Computed values

Calculations on Li3Ru3PdO8 (R-3m) with r2SCAN yield an energy of formation of -1.29 eV per atom.
With PBE+D3(BJ), we obtain for zinc blende GaSb a bulk modulus of 51 GPa. Experiment gives it a bulk modulus of 56.5 GPa.
Calculations on D019 Ti3Ga (P63/mmc) with PET-OMat-S (machine-learned potential) yield a volume of 16.4 Å³ per atom. As measured, it has a volume of 16.54 Å³/atom (diffraction).
Calculations on half-Heusler HfNiSn (F-43m) (-4.5% uniaxial strain along [111], other dimensions held) with optB88-vdW (remark: without LO-TO splitting) yield a top optical phonon of 237 cm⁻¹.
Calculations on HfZrV2Si4 (Pmm2) with PET-OMat-S (machine-learned potential) yield an energy of formation of -0.44 eV per atom.
Calculations on BaCo2O3 (Cmmm) with PBE+U yield a volume of 15.9 Å³ per atom.
With PBE, we obtain for Ta3NbO10 (Pm) (-1.2% biaxial strain in the (001) plane) a hole mass (harmonic mean over directions) of 1.941 m_e.
With SevenNet-0 (machine-learned potential), we obtain for Rb4SnPtBr12 (P-3m1) a volume of 37.3 Å³ per atom.
Calculations on GeCSi6 (Pm) (-1.5% biaxial strain in the (001) plane) with GFN1-xTB (tight binding) yield a volume of 18.9 Å³ per atom.
With PBEsol+D3(BJ), we obtain for Na2InSn (F-43m) a density of states within about 0.2 eV of the Fermi level of 0.559 states/eV per atom and a mean Fermi velocity of 7.082 10⁵ m/s.
Calculations on Ba2BiTaO6 (R-3) ((0001) biaxial strain, ε = +2%) with PBEsol yield a computed band gap of 2.41 eV. As measured, Ba2BiTaO6 (R-3) has a band gap of 3.2 eV (film, 40 nm, optical absorption).
With PBE, we obtain for FeCoNi (P2/m) a net moment of 1.64 μB per atom. Experimentally, Fe0.3333Co0.3333Ni0.3333 (alloy, Fm-3m) has a saturation moment per atom of 1.7 μB (5 K, SQUID magnetometry).
With PBE, we obtain for CrMoC2 (R-3m) ((0001) biaxial strain, ε = -1%) a lattice constant a of 3.002 Å, a lattice constant c of 14.63 Å, a density of 7.502 g/cm³, a mean distance to the nearest neighbour of 2.098 Å, a shortest distance from Mo to its first shell of neighbours of 2.165 Å and a longest distance from Mo to its first shell of neighbours of 2.165 Å.
Calculations on Ge2Bi2Te5 (Cm) (uniaxially strained by +1.5% along [100]) with r2SCAN yield a volume of 33.7 Å³ per atom.
With PBE, we obtain for Sr2Cl2BrI (R3m) ((0001) biaxial strain, ε = +2.4%) a computed smallest direct gap of 4.355 eV.
Calculations on Ag3In (P-3m1) (+2.4% equibiaxial strain in (0001), other strain components zero) with LDA (remark: doubtful) yield a mean Fermi velocity of 11.29 10⁵ m/s.
Calculations on a 2D sheet of InI (+0.5% in-plane uniaxial strain perpendicular to the shortest lattice vector) with LDA yield an electron affinity of 3.03 eV.
With PET-OMAD-S (machine-learned potential), we obtain for Cs2PtC2 (P-3m1) a volume of 28.0 Å³ per atom. In the lab, Cs2PtC2 (P-3m1) shows a volume of 28.71 Å³/atom (diffraction).
Calculations on In2Al4N5Sb (P3m1) with PET-OMAD-S (machine-learned potential) (remark: doubtful: it includes the strain energy of another functional's geometry) yield an energy of formation of -0.82 eV per atom.
With r2SCAN, we obtain for rock salt CdTe a volume of 28.0 Å³ per atom. In experiments on CdTe (F-43m), the volume is 34.01 Å³/atom (diffraction).
With PBE, we obtain for Li2PbIn (P4/mmm) a lowest optical phonon at the zone centre (negative if imaginary) of -34.53 cm⁻¹.
Calculations on alpha-Li3AlH6 with PBEsol yield a hole mass (harmonic mean over directions) of 1.001 m_e.
With PET-OMAD-S (machine-learned potential), we obtain for HfTa2C3 (P2_1/m) an energy of formation of -0.84 eV per atom.
With CHGNet 0.3.0 (machine-learned potential), we obtain for SnWO5 (I4mm) a volume of 19.1 Å³ per atom.